DFT results

Calculations on YScCu (space group P4/nmm) with DFT-r2SCAN yield a volume of 22.7 Å³ per atom.
Calculations on InGaAl2Sb4 (space group P-4m2) with DFT-HSE06 yield a calculated band gap of 1.13 eV.
With DFT-r2SCAN, we obtain for Zn3SSeTe (space group Cm) a static permittivity of 9.8.
With QSGW, we obtain for A-type Y2O3 (space group P-3m1) (at 8 GPa) a calculated smallest direct gap of 7.525 eV. When Y2O3 (Ia-3) at ambient pressure is measured, the optical gap is 5.61 eV (polycrystal, Tauc analysis of the UV absorption edge).
Calculations on SrLaAsS (space group R3m) with HLE17 yield a hole mass (harmonic mean over directions) of 1.052 m_e.
Calculations on beta-MoB (space group Cmcm) (+1% biaxial strain in the (010) plane, other dimensions held) with WC yield a density of states within about 0.2 eV of the Fermi level of 0.464 states/eV per atom and a mean Fermi velocity of 5.651 10⁵ m/s.
With DFT-r2SCAN, we obtain for Sc2SnN3 (space group Immm) a density of states within about 0.2 eV of the Fermi level of 0.216 states/eV per atom.
Calculations on MoW3O12 (space group Cm) with DFT-HSE06 yield a highest zone-centre vibration of the computed cell of 1074 cm⁻¹.
With DFT-r2SCAN, we obtain for B6Sb5P (space group P31m) (+3% shear deformation between [11-20] and [0001]) an energy relative to the unstrained cell of 3.997 meV/atom and a shear stress of 2.537 GPa.
With DFT-r2SCAN, we obtain for CsMgAuS2 (space group Cmme) a calculated band gap of 2.55 eV.
With DFT-HSE06, we obtain for K3NaZn2Se4 (space group Cm) a mean electron mass of 0.24 electron masses.
With HSE06+D3(BJ), we obtain for Pt3Se4Te2 (space group P3m1) (pressurized to 2 GPa) a density of states within about 0.2 eV of the Fermi level of 0.240 states/eV per atom.